Calculated properties

GW (G0W0@PBE) run on Sn2PbZrO6 (Fm-3m) finished: theoretical Eg = 2.24 eV
PET-OMat-S (machine-learned potential) run on Fe5Co2PdNi2 (P4/mmm) finished: average volume per atom = 12.0 Å3/atom
PBE+U run on Eu2Ag8As (Amm2) finished: lattice parameter a = 4.481 Å, unit cell dimension b = 18.38 Å, c-axis length = 6.014 Å
rSCAN run on Pd (Fm-3m) finished: average volume per atom = 14.9 Å3/atom [experiment: volume 14.75 Å³/atom (diffraction)]
LAK run on HfSiO4 (I41/amd) (remark: doubtful) finished: conduction-band effective mass = 3.48 m₀
WC run on PdAu7 (Cmmm), -3% uniaxial strain along [100] (remark: doubtful) finished: strain energy per atom = 2.624 meV/atom
PBE run on SnSe, 2D form finished: E_vac − E_VBM = 4.39 eV
r2SCAN+SOC run on W2NbCrN4 (P3m1), +1% isotropic strain within the (0001) plane finished: electronic density of states near the Fermi level (within about 0.4 eV) = 0.484 states/eV per atom
HSE06@PBE run on pyrite-type MgTe2 (Pa-3) finished: theoretical Eg = 1.77 eV
PBE run on Ru2Ga (Cmmm) finished: electronic density of states near the Fermi level (within about 0.4 eV) = 1.006 states/eV per atom
PET-OMat-S+D3(BJ) (machine-learned potential) run on ordered InSe0.75S0.25 (R3m) (remark: without LO-TO splitting) finished: top zone-centre optical mode = 257 cm^-1
PBEsol run on rutile HfO2 (P4_2/mnm) finished: average volume per atom = 12.3 Å3/atom [experiment: HfO2 (P21/c): volume 11.53 Å³/atom (diffraction)]
PBE run on Sn4S7Se (R3m) finished: Voigt–Reuss–Hill shear modulus = 23.98 GPa, VRH-averaged elastic modulus E = 59.12 GPa, elastic tensor component C11 = 72.11 GPa, elastic tensor component C12 = 20.48 GPa, elastic tensor component C13 = 16.80 GPa
GW (G0W0@PBE) run on zinc-blende CdS (F-43m), uniaxial strain ε = +2% along [001] finished: theoretical Eg = 1.89 eV [experiment: unstrained CdS (sphalerite, F-43m): band gap 2.42 eV (298 K)]
PBEsol run on ordered Cd0.5Zn0.5Te (P3m1), -0.8% isotropic strain within the (0001) plane finished: lattice parameter a = 4.374 Å, c-axis length = 14.69 Å, crystallographic density Dx = 5.908 g/cm³, mean NN distance = 2.680 Å, shortest Zn–X distance (X in the first shell) = 2.624 Å, largest Zn–ligand distance in the first coordination shell = 2.660 Å
r2SCAN run on Bi2FeGaO6 (R3) (remark: doubtful: it includes the strain energy of another functional's geometry) finished: E_form = -1.60 eV per atom